Calculated properties

Formula & Space group & System & Theory & Remark & Result & experiment \\
\hline
AgF$_{12}$V$_2$ & P$\bar{1}$ & - & r²SCAN+rVV10 & - & exfoliation energy 14.8 meV/Å²; exfoliation energy 23 meV/atom; layer ionisation energy 9.08 eV; layer electron affinity 7.77 eV & - \\
CuMnO$_3$SSr$_2$ & P4/nmm & - & r2SCAN & - & volume 15 Å³/atom & volume = 14.63 Å³/atom (diffraction) \\
ferroelectric orthorhombic hafnia & - & La substituting for Hf ($\mathrm{La_{Hf}}$) & r2SCAN & - & transition level above valence band (0/-1) 0.15 eV & - \\
Zn0.75Sn0.25O & P63mc & random alloy & r2SCAN & The cell didn't keep the structure that is given, since its atoms moved up to 1.8 Å from their sites, so its values are those of a distorted form & volume 13 Å³/atom & - \\